First-principles data

Task: estimate the r2SCAN+D3(BJ) result for a nanosheet of monoclinic ordered Mg0.5Zn0.5H2O2 (#10) (1 layer).
Answer: computed lowest direct bandgap 3.238 eV

Task: estimate the PBE result for the (1 0 0) surface of t-HfO2 (10.8 Å film).
Answer: computed lowest direct bandgap 3.890 eV
When bulk HfO2 (phase not stated) is measured, the smallest direct gap is 5.9 eV.

Q: What does PBE0@PBE give for the (0 0 1) surface of tetragonal magnesium tantalum oxide MgTa2O6 (#136) (9.2 Å film)?
A: The computed lowest direct bandgap is 5.304 eV.
In the lab, bulk MgTa2O6 (P42/mnm) shows a band gap of 4.28 eV (absorption edge in optical transmission).

Task: estimate the r2SCAN result for monoclinic cadmium mercury sulfide Cd5HgS6 (#8).
Answer: computed lowest direct bandgap 1.190 eV

Q: What does RPBE give for the (11-20) surface of Ga2NAs (P3m1) (7.3 Å film)?
A: The computed lowest direct bandgap is 0.637 eV.

Q: What does non-SCC DFTB+LJ (tight binding) give for the (110) surface of C (Fd-3m) (20.1 Å film, hydrogen-capped)?
A: The computed lowest direct bandgap is 7.705 eV.
In the lab, bulk C (Fd-3m) shows a smallest direct gap of 7.3 eV (ultraviolet reflectance with Kramers-Kronig analysis).

Q: What does r2SCAN give for monoclinic Al2AsN (#8) (remark: doubtful: the gap is so narrow that the bands may be crossed or inverted)?
A: The computed lowest direct bandgap is 0.411 eV.

Task: estimate the r2SCAN result for the (1 1 0) surface of 3C-AlN (10.8 Å film).
Answer: computed lowest direct bandgap 3.363 eV
Measurements on AlN (F-43m) find a smallest direct gap of 5.93 eV (film, spectroscopic ellipsometry).

Task: estimate the r2SCAN+rVV10 result for Sc2S3 (C2/m).
Answer: computed lowest direct bandgap 1.825 eV
In experiments on Sc2S3 (Fddd), the band gap is 2.8 eV.

Task: estimate the revPBE result for the (0 1 0) surface of orthorhombic tantalum oxide Ta2O5 (#59) (19.5 Å film).
Answer: computed lowest direct bandgap 2.044 eV
In the lab, bulk Ta2O5 (Amm2) shows a band gap of 4.0 eV (powder, diffuse reflectance).

Q: What does HSE06 give for the (1 1 0) surface of chalcopyrite AlCuTe2 (6.4 Å film)?
A: The computed lowest direct bandgap is 0.914 eV.
Experiment gives bulk AlCuTe2 (chalcopyrite, I-42d) a band gap of 2.06 eV (300 K).

Task: estimate the PBEsol result for rhombohedral ordered KCl0.5Br0.5 (#166).
Answer: computed lowest direct bandgap 4.734 eV

Q: What does HSEsol give for the (10-10) surface of 4H-ZnS (16.7 Å film)?
A: The computed lowest direct bandgap is 2.856 eV.
As measured, bulk ZnS (4H, P63mc) has a band gap of 3.85 eV.

Q: What does HSE06@PBE give for the (1 0 0) surface of monoclinic GaInO3 (6.5 Å film) (remark: doubtful: differences from other cells or methods may come from unequal k-meshes, smearings or other settings)?
A: The computed lowest direct bandgap is 3.392 eV.
In experiments on bulk GaInO3 (β-Ga2O3 type, C2/m), the band gap is 3.3 eV (approximate).

Q: What does HSE06@PBE give for the (0 0 1) surface of rocksalt NaBr (#225) (5.9 Å film)?
A: The computed lowest direct bandgap is 5.490 eV.
In the lab, bulk NaBr (Fm-3m) shows a band gap of 7.1 eV.

Task: estimate the HSE06 result for a nanosheet of 3R-MoS2 (3 layers).
Answer: computed lowest direct bandgap 2.240 eV

Q: What does HSE06 give for the (11-20) surface of trigonal scandium copper gallium oxide ScCu2GaO4 (#164) (6.2 Å film)?
A: The computed lowest direct bandgap is 2.463 eV.

Task: estimate the r2SCAN+D4 result for the (10-10) surface of wurtzite GaN (8.3 Å film).
Answer: computed lowest direct bandgap 1.962 eV
Measurements on bulk GaN (wurtzite, P63mc) find a band gap of 3.42 eV (300 K).

Q: What does TPSS give for the (110) surface of chalcopyrite MgSiN2 (I-42d) (8.2 Å film)?
A: The computed lowest direct bandgap is 2.719 eV.
In the lab, MgSiN2 (Pna21) shows a smallest direct gap of 6.35 eV (film, optical transmittance).

Task: estimate the HSE06@PBE result for the (11-20) surface of trigonal beryllium zinc oxide BeZnO2 (#156) (8.9 Å film).
Answer: computed lowest direct bandgap 4.191 eV

Task: estimate the HSE06 result for a nanosheet of trigonal MoSeTe (#156) (2 layers).
Answer: computed lowest direct bandgap 1.323 eV

Q: What does HSE06@PBE give for the (1 1 1) surface of vacancy-ordered double perovskite Cs2TeI6 (13.4 Å film)?
A: The computed lowest direct bandgap is 2.068 eV.

Q: What does revPBE give for the (110) surface of gamma-CuBr (F-43m) (6.1 Å film)?
A: The computed lowest direct bandgap is 1.749 eV.
In experiments on bulk CuBr (F-43m), the optical gap is 2.96 eV (Z1).

Q: What does r2SCAN give for a nanosheet of monoclinic ordered W0.5Mo0.5Se2 (#12) (3 layers)?
A: The computed lowest direct bandgap is 1.455 eV.
When bulk W0.5Mo0.5Se2 (alloy, P63/mmc) is measured, the smallest direct gap is 1.6 eV (80 K, reflectance).

Q: What does HSE06@PBE give for the (100) surface of MgZn2Te3 (Imm2) (6.5 Å film)?
A: The computed lowest direct bandgap is 2.783 eV.

Task: estimate the PBEsol result for the (0 1 0) surface of monoclinic GeSi2 (#12) (7.8 Å film, hydrogen-capped).
Answer: computed lowest direct bandgap 1.083 eV

Task: estimate the r2SCAN result for the (10-10) surface of w-InN (6.1 Å film).
Answer: computed lowest direct bandgap 0.784 eV
As measured, bulk InN (P63mc) has a band gap of 0.7 eV (300 K, direct).

Q: What does HSE06@PBE give for the (0 1 0) surface of monoclinic SiO2 (#9) (8.8 Å film)?
A: The computed lowest direct bandgap is 3.574 eV.
As measured, bulk SiO2 (P42/mnm) has an optical gap of 8.75 eV (single crystal, 290 K, optical absorption threshold).

Task: estimate the HSE06@PBE result for γ-GaSe (#160).
Answer: computed lowest direct bandgap 1.395 eV
In the lab, it shows a band gap of 2.0 eV.

Q: What does PBEsol give for orthorhombic gold oxide Au2O3 (#43)?
A: The computed lowest direct bandgap is 1.189 eV.

Q: What does HSE06+D3(BJ) give for the (11-20) surface of rhombohedral ordered YSc0.5Ga0.5N2 (#160) (8.2 Å film)?
A: The computed lowest direct bandgap is 1.675 eV.

Q: What does PBEsol+D3(BJ) give for the (010) surface of In3PAsSb (Imm2) (6.5 Å film) (remark: doubtful: the gap is so narrow that the bands may be crossed or inverted)?
A: The computed lowest direct bandgap is 0.714 eV.